First-principles data

crystal & symmetry & case & theory & result & experimental value \\
\hline
Fe4Pt & I4/m & interstitial Si & DFT-r2SCAN & change in cell volume induced by one extra silicon atom 23.2 Å^3; net spin moment change of the simulation cell after inserting one silicon atom -1.4 μ_B & - \\
Zn3(AsO4)(BO3) & Pna21 & - & DD-r2SCANH with spin-orbit coupling & calculated VBM–CBM gap 5.94 eV & - \\
cubic HfTaTc2 & Fm-3m & - & DFT-r2SCAN & density 13.98 g/cm^3; decomposition energy (negative if stable) 6 meV per atom; atomization energy per atom 7.27 eV/atom; electronic DOS g(EF) 0.78 per eV per atom & - \\
Mg4HgS5 & R3m & - & DFT-HSE06 & calculated min. direct gap 2.28 eV; calculated band gap with SOC 2.27 eV & - \\
hexagonal Al3LaNi2 & P6/mmm & (11-21) slab, no spin & DFT-r2SCAN & work function 3.69 eV & - \\
monoclinic As4O15V2 & P21 & - & DFT-r2SCAN & atomic volume 14.2 A^3/atom & - \\
cubic NbOZr3 & Pm-3m & - & DFT-r2SCAN & E_f -1.12 eV/atom & - \\
tetragonal BiO8V2Y & I-4m2 & - & DD-r2SCANH with spin-orbit coupling & calculated VBM–CBM gap 4.59 eV & Bi0.5Y0.5VO4 (alloy, I41/amd): band gap 2.7 eV (diffuse reflectance onset) \\
tetragonal Ag2MgSe4Sn & I-42m & - & r2SCAN+rVV10 & shear modulus 12 GPa; Young's modulus 33 GPa & - \\
rhombohedral As4HgIn4Se & R3m & H_i defect & r2SCAN+rVV10, against HSE06's band edges & E_f(H_i⁺, EF = E_VBM) 0.91 eV & - \\
monoclinic Ba2H2O3 & C2/m & - & DFT-HSE06 & calculated VBM–CBM gap 4.36 eV & - \\
Fe3Pd4 & C2/m & neutral Fe vacancy & DFT-r2SCAN & change in net magnetic moment per vacancy -2.76 μ_B & - \\
cubic AsIrSe & P213 & neutral V_Se defect, Se-rich & DFT-r2SCAN & formation energy E_f 4.23 eV & - \\
tetragonal Gd2Os & I4/mmm & - & DFT-r2SCAN & average energy of a set of vacancies 1.97 eV & - \\
orthorhombic AuHg3K & Cmcm & - & DFT-r2SCAN & calculated VBM–CBM gap 0.00 eV & - \\
monoclinic Bi2O6S & C2/c & (100) slab & r2SCAN+rVV10 & ionisation potential from a semi-local functional 5.01 eV; semilocal EA 1.70 eV & - \\
cubic AlAs4In3 & P-43m & Na_i defect & the study of a defect (r2SCAN+rVV10, against HSE06's band edges) & defect formation energy at mid-gap under the most favorable growth conditions 0.35 eV; formation energy of the interstitial with the Fermi level at midgap, referenced to the pure element -0.35 eV & - \\
rhombohedral Fe2Mn3 & R-3m & (0001) slab & DFT-r2SCAN & surface energy per unit area 2.21 J/m2 & - \\
rhombohedral Hf2Li4O12Si3 & R-3c & - & DFT-r2SCAN & atomic volume 11.8 A^3/atom & - \\
tetragonal Au5Pd3 & P-4m2 & - & DFT-r2SCAN & E_f -0.10 eV/atom & - \\
hexagonal N6W5 & P63/mcm & neutral V_W defect & DFT-r2SCAN & change in net magnetic moment per vacancy 0.98 μ_B & - \\
hexagonal LaNaSn & P63/mmc & - & r2SCANh & atomic volume 30.5 A^3/atom & - \\
triclinic Cr8O48Sc7Te8Y & P-1 & - & r2SCAN+U & shear modulus 94 GPa; Young's modulus 238 GPa & - \\
ScAu2 & I4/mmm & (110) surface & DFT-r2SCAN & H adsorption energy (r2SCAN) -0.161 eV; DFT-r2SCAN CO adsorption energy -0.79 eV; atomic hydrogen adsorption energy minus CO adsorption energy from the r²SCAN meta-GGA 0.63 eV & - \\